Simulation summary

With G0W0 with spin-orbit coupling, we obtain for Bi4Sb2S9 (C2/c, monoclinic) a calculated band gap of 1.69 eV. With DFT-r2SCAN, we obtain for PtTe5 (P2/m, monoclinic) a calculated band gap of 0.00 eV. Calculations on Cs7BaPd4I24 (Fmm2, orthorhombic) with HSEsol yield a calculated band gap of 0.00 eV. With an optimally tuned hybrid with spin-orbit coupling, we obtain for Rb3W2N5 (I41, tetragonal) a calculated band gap of 3.37 eV. Calculations on TlBaAg2Te4 (I4mm) with r2SCAN+rVV10 yield a calculated band gap of 0.00 eV. Calculations on Y2MgTe4 (R-3m, rhombohedral) with r2SCAN+rVV10 yield a calculated band gap of 1.53 eV. Calculations on Pd6Ag2S (Cmmm, orthorhombic) with DFT-HSE06 yield a calculated band gap of 0.00 eV. With PBE0, we obtain for m-ZrO2 a calculated band gap of 6.04 eV. Experiment gives it a band gap of 5.5 eV. Calculations on Y3RuCu2 (P-3m1, trigonal) with DFT-r2SCAN yield a calculated band gap of 0.00 eV. Calculations on FeBe8Ge3Si4P16 (I-4) with DFT-r2SCAN yield a calculated band gap of 0.00 eV. With HSE06 with spin-orbit coupling, we obtain for BiPdS (P213) a calculated band gap of 0.00 eV. Calculations on Zn2TiO4 (Imma, orthorhombic) with G0W0 with spin-orbit coupling yield a calculated band gap of 3.53 eV. Experimentally, Zn2TiO4 (cubic inverse spinel, Fd-3m) has an optical gap of 3.44 eV (direct Tauc plot, phase assigned within multiphase powder, diffuse reflectance Tauc plot). With HSE06+D3, we obtain for LiCdBO3 (P-1, triclinic) a calculated band gap of 4.37 eV. With r2SCAN+rVV10, we obtain for La4P3Se (Cmmm, orthorhombic) a calculated band gap of 0.00 eV. With DFT-HSE06, we obtain for SrGeSe2 (P21/c, monoclinic) a calculated band gap of 2.02 eV. Calculations on AgMg15Si8O32 (C2/m, monoclinic) with r2SCAN0 yield a calculated band gap of 2.89 eV.